## trigonal CrSCl [P3m1, #156], ultrathin sheet, 1 layer
rVV10 results
largest single-site spin moment (m_max): 2.938 Bohr magnetons
MAE per atom (> 0 for easy axis): 0.020 meV/atom
MAE per unit area of the film (positive for easy axis): 0.094 mJ/m²
element-resolved orbital moment for the most magnetic element: -0.018 Bohr magnetons

## chalcopyrite AlCuS2 [I-42d, #122], tellurium substituting for aluminum (Te_Al), 1 in 8
mBEEF results
largest single-site spin moment (m_max): 0.231 Bohr magnetons

## trigonal Sr3Fe3Si2NbO14 [P321, #150]
BLYP results
remark: not the ground state
largest single-site spin moment (m_max): 3.908 Bohr magnetons
observed: ordered moment 3.87 μB (for Fe, 1.8 K, neutron powder diffraction)

## cubic LuF3 [Pm-3m, #221], barium substituting for lutetium (Ba_Lu), 1 in 8
DFT-PBEsol results
largest single-site spin moment (m_max): 0.096 Bohr magnetons